Computed values

At the r²SCAN+SOC level, a (110)-oriented surface of NbTa4W [P4/mmm, tetragonal] (6.9 Å thick) shows a work function of 4.80 eV.
At the mBJ level, Sr3V2O8 [R-3m] shows a calculated band gap of 4.48 eV. Measurements on it find a band gap of 3.45 eV (powder, 295 K, UV-visible diffuse reflectance).
At the HSE level, the (11-20) surface of VMoC [P3m1] (4.4 Å film) shows a work function of 3.86 eV.
According to r²SCAN, neutral interstitial lutetium in Ca3Lu4O9 [R3, rhombohedral] (32-atom cell, μ_i = μ_i(pure element)) has an energy of formation of 2.05 eV.
At the HSEsol level, a (100)-oriented surface of CdMg2S5Zn2 [I-4m2, tetragonal] (7.8 Å thick) shows a calculated band gap of 3.33 eV.
At the PBE0 level, 1T-PtS2 shows a calculated max. energy gap near E_F of 1.713 eV and a calculated highest occupied to lowest unoccupied eigenvalue gap of 1.713 eV. As measured, it has a band gap of 0.95 eV.
At the HSE level, a (110)-oriented slab of Ag6AuZn2 (~11 Å thick, indexed on the ordered crystal's axes, outermost Ag replaced by Pd) shows a calculated band gap of 0.00 eV.
At the r²SCAN level, Cr2Mn [P-3m1, trigonal] shows a lattice parameter a of 3.957 angstrom, a lattice parameter c of 2.444 angstrom, a mass per unit volume of 7.965 g/cc, an average distance from each atom to its closest neighbor of 2.420 angstrom and a shortest nearest-neighbor distance of 2.415 angstrom.
According to r²SCAN, a neutral phosphorus-on-arsenic antisite defect (site 2 of 3) in Al5As3GaP3 [Pm, monoclinic] (24-atom supercell) has an average outward breathing displacement of the defect's nearest neighbours of -0.051 angstrom and a maximum host-atom displacement Δr_max of 0.062 angstrom.
According to GGA-PBEsol, a (100)-oriented surface of AuHfN [Pmmn, orthorhombic] (9.2 Å thick) has a calculated band gap of 0.00 eV.
At the GGA-PBEsol level, cadmium replacing aluminum (site 2 of 2) in ordered Ga0.4Al0.6P [C2, monoclinic] (substituted fraction x = 1/9) shows a substitution energy of 2.00 eV.
At the AM05 level, RuAl2 [I4/mmm] shows a calculated highest occupied to lowest unoccupied eigenvalue gap of 0.000 eV.
At the r²SCAN+D3(BJ)-ATM level, a neutral Ga-on-Sc antisite in MgScGa [P63/mmc] (36-atom cell, from the pure elements) shows an energy of formation of 1.95 eV.
At the GGA-PBEsol level, copper replacing platinum (next to 4 Co and 8 Fe) in CoFe4Pt3 [C2/m, monoclinic] (substituted fraction x = 1/12) shows a substitution energy of 0.75 eV.
At the GGA-PBEsol level, silicon replacing indium in MAX-phase InNZr2 (substituted fraction x = 1/8) shows a substitution energy of 0.11 eV.
At the GGA-PBEsol level, YCo5 [P6/mmm] shows a magnetization M of 1.14 μB/atom. In the lab, YCo5 (P6/mmm) shows a saturation moment per atom of 1.388 μB.